Computed values

compound  space group  system  method  remark  result  experimental value
Mg1 Ni4 Ti1  F-43m, No. 216  -  DFT (LDA)  -  ΔEf -0.36 eV per atom  -
LuTaSe4  P2/c  -  MACE-MPA-0 (machine-learned potential)  -  K0 53 GPa  -
Al1 In1 P1 Sb1  P222_1, No. 17  -  DFT (r2SCAN)  -  volume per atom 27.3 A^3/atom  -
B20 RuGe  P213  -3% uniaxial strain along [001]  WC  -  calculated E_gap 0.00 eV  unstrained RuGe (B20 cubic, P213): band gap = 0.15 eV (ceramic, electrical resistivity)
Cu1 La1 S2  P3m1, No. 156  at 1 GPa  r2SCANh  -  calculated E_gap 2.44 eV  -
Y2SeO5  Aem2  on the lattice of Bi2SeO5  r2SCAN+rVV10  -  calculated Eg^dir 4.316 eV  -
Mg6TiO8  Fm-3m  -  MS0  -  ΔEf -2.99 eV per atom  -
TiPtSSe3  P3m1  -  rVV10  -  DOS near EF (about ±0.2 eV) 0.264 states/eV per atom; polycrystalline shear modulus in the Voigt-Reuss-Hill approximation 26.11 GPa; Hill Young's modulus EH 65.48 GPa; single-crystal elastic constant C11 130.9 GPa; single-crystal elastic constant C12 39.11 GPa; single-crystal elastic constant C13 23.80 GPa  -
Ag1 Au1 Ti1  I4mm, No. 107  -  MACE-MPA-0 (machine-learned potential)  -  lowest optical-branch frequency at the BZ center (negative for an imaginary mode) 130.0 cm^-1  -
RuPtO4  Cmmm  -2.4% biaxial strain in the (001) plane  DFT (r2SCAN)  -  distance from Ru to its farthest first-shell neighbor 1.976 Å; relative change in the (001) interplanar spacing 1.742 %  -
Hg1 Mg3 Te6 Zn2  P3m1, No. 156  -  DFT (r2SCAN)  -  average electron effective mass 0.13 mₑ  -
Ni2 Sc3 Zn1  P4/mmm, No. 123  (100) biaxial strain, ε = +1.2%  hybrid DFT (HSE06)  -  DOS near EF (about ±0.2 eV) 0.522 states/eV per atom; strain energy Es 1.778 meV atom⁻¹; mean biaxial stress (tension positive) 1.265 GPa  -
In1 O4 Rb2 Tl1  P2/m, No. 10  -  TM  -  ΔEf -1.40 eV per atom  -
Ag6 Ba1 Mg4 Sr1  P6/mmm, No. 191  -  hybrid DFT (HSE06)  -  calculated E_gap 0.00 eV  -
Hf4 S5 Se5 Zr1  P3m1, No. 156  -  r2SCAN+D3(BJ)  -  a-axis length 3.697 Å; c 30.21 Å; volumetric mass density 6.318 g/cm3; ⟨dNN⟩ 2.596 Å  -
Ba2 Br6 Sr1  P-62m, No. 189  -  PET-MAD-S 1.6 (machine-learned potential)  without LO-TO splitting  highest optical phonon frequency at Γ 144 cm^-1  -
Ga2S3  R-3c  on the lattice of In2S3  DFT-PBEsol  -  DOS near EF (about ±0.2 eV) 0.171 states/eV per atom  -
Ag1 Lu1 Se3 Sr1  Cmcm, No. 63  lattice parameters set to SrLaAgSe3 values  DFT (r2SCAN)  -  ⟨dNN⟩ 2.770 Å; mean distance d_avg of the 6 nearest atoms from the Lu site 2.950 Å  -
Cd1 Hf1 N2  I4_1/amd, No. 141  lattice parameters set to MgHfN2 values  DFT-PBEsol  -  lowest optical-branch frequency at the BZ center (negative for an imaginary mode) 93.63 cm^-1  -
Cu4 Hf1 Pt1  F-43m, No. 216  -  PET-OMat-S (machine-learned potential)  -  volume per atom 13.5 A^3/atom  -
CdIn2GeAs4  I-42m  -  DFT-PBEsol  -  polycrystalline shear modulus in the Voigt-Reuss-Hill approximation 27.13 GPa; Hill Young's modulus EH 70.41 GPa; single-crystal elastic constant C11 83.20 GPa; single-crystal elastic constant C12 45.49 GPa; single-crystal elastic constant C13 46.52 GPa; single-crystal elastic constant C33 78.59 GPa  -
MgSc3Ir2  P4/mmm  -  hybrid DFT (HSE06)  -  DOS near EF (about ±0.2 eV) 0.259 states/eV per atom; polycrystalline shear modulus in the Voigt-Reuss-Hill approximation 64.73 GPa; Hill Young's modulus EH 156.7 GPa; single-crystal elastic constant C11 252.6 GPa; single-crystal elastic constant C12 22.33 GPa; single-crystal elastic constant C13 39.69 GPa  -
Cr1 Ni4  I4/m, No. 87  -  BEEF-vdW  -  DOS near EF (about ±0.2 eV) 1.347 states/eV per atom; polycrystalline shear modulus in the Voigt-Reuss-Hill approximation 96.18 GPa; Hill Young's modulus EH 250.1 GPa; single-crystal elastic constant C11 312.8 GPa; single-crystal elastic constant C12 138.4 GPa; single-crystal elastic constant C13 171.9 GPa  -
Mo4IrPt3  Amm2  -  DFT-PBEsol  -  ΔEf -0.37 eV per atom  -
Ag1 Au1 Cs2 S4 Ti1  C222, No. 21  at 2 GPa  DFT-PBEsol  -  lowest optical-branch frequency at the BZ center (negative for an imaginary mode) 40.16 cm^-1; mean electronic dielectric constant ε∞ 6.024; isotropically averaged refractive index n(λ → ∞) 2.454  -
Si1 Ti2 Zn1  P4/mmm, No. 123  -  hybrid DFT (HSE06)  -  DOS near EF (about ±0.2 eV) 0.436 states/eV per atom; ⟨vF⟩ 5.062 10⁵ m/s; polycrystalline shear modulus in the Voigt-Reuss-Hill approximation 48.86 GPa; Hill Young's modulus EH 129.7 GPa; single-crystal elastic constant C11 237.7 GPa; single-crystal elastic constant C12 66.96 GPa  -
chalcopyrite magnesium silicon phosphide  -  uniaxially strained by -1% along [110]  DFT-PBEsol  -  volume per atom 20.7 A^3/atom  unstrained MgSiP2 (I-42d): volume = 20.65 Å³/atom (diffraction)
KGaPH  P3m1  -  DFT-PBEsol  -  ΔEf -0.40 eV per atom  -
K3 O6 Rb1 S1 Se1  P3m1, No. 156  -  DFT-PBEsol  -  highest Γ-point phonon frequency of the simulation cell 939.0 cm^-1  -
Nb2 Ru1 Zn1  P4/mmm, No. 123  -  DFT (r2SCAN)  -  DOS near EF (about ±0.4 eV) 0.727 states/eV per atom; highest Γ-point phonon frequency of the simulation cell 224.6 cm^-1  -
AgScMnCl6  P312  -  r2SCAN+rVV10  -  calculated E_gap 2.39 eV  -
Ir4 P4 S1 Te3  R3, No. 146  (0001) biaxial strain, ε = -3%  hybrid DFT (HSE06)  -  calculated E_gap 1.36 eV  -